DFT results

CuSiO3 (Pmma)
functional: vdW-DF-C09
remark: not the ground state
highest spin magnetic moment among all atomic sites: 0.000 Bohr magnetons

orthorhombic DyWO₄ (Cmmm, #65)
functional: hybrid DFT (HSE06)
highest spin magnetic moment among all atomic sites: 4.921 Bohr magnetons

rhombohedral CaMnF₆ (R3̄, #148), biaxially strained by +1.5% in the (0001) plane, cell otherwise fixed
functional: DFT (r2SCAN)
remark: doubtful: it relaxed to a cell whose proportions differ from the given one's by over 8%
highest spin magnetic moment among all atomic sites: 2.569 Bohr magnetons
strain energy: 0.448 meV/atom
avg. in-plane stress (+ = tension): 0.320 GPa

tetragonal La₂FeAlO₆ (I4/m, #87), ε_biax = +1.5% in the (001) plane
functional: PBEsol+U
remark: not the ground state
highest spin magnetic moment among all atomic sites: 4.258 Bohr magnetons

orthorhombic Ca₂VO₃ (Immm, #71)
functional: vdW-DF-cx
highest spin magnetic moment among all atomic sites: 2.485 Bohr magnetons

orthorhombic CaVO₃ (Cmcm, #63)
functional: PBEsol+SOC
highest spin magnetic moment among all atomic sites: 0.989 Bohr magnetons
largest single-atom μ_orb (magnitude): 0.023 Bohr magnetons

trigonal SrMoF₆ (P312, #149)
functional: DFT (r2SCAN)
highest spin magnetic moment among all atomic sites: 1.282 Bohr magnetons

cubic Ba₂FeWO₆ (Fm3̄m, #225)
functional: HSE12
highest spin magnetic moment among all atomic sites: 3.987 Bohr magnetons
measured: Ba2FeWO6 (I4/m): ordered moment 3.49 μB (for Fe, 10 K, neutron powder diffraction)

rhombohedral InGa₃TiSb₅ (R3m, #160), fixed InGa₃AlSb₅ cell
functional: hybrid DFT (HSE06)
highest spin magnetic moment among all atomic sites: 1.051 Bohr magnetons

elpasolite Cs₂KCuF₆
functional: DFT (r2SCAN)
highest spin magnetic moment among all atomic sites: 1.227 Bohr magnetons

NiC2N2SeS (Cm), +1.5% uniaxial strain along [010]
functional: DFT-LDA
highest spin magnetic moment among all atomic sites: 1.234 Bohr magnetons

triclinic CuSnF₆ (P1̄, #2), -4.5% [010] uniaxial strain, lateral dimensions fixed
functional: hybrid DFT (HSE06)
highest spin magnetic moment among all atomic sites: 0.866 Bohr magnetons
strain energy: 3.251 meV/atom
uniaxial stress (tension positive): -1.650 GPa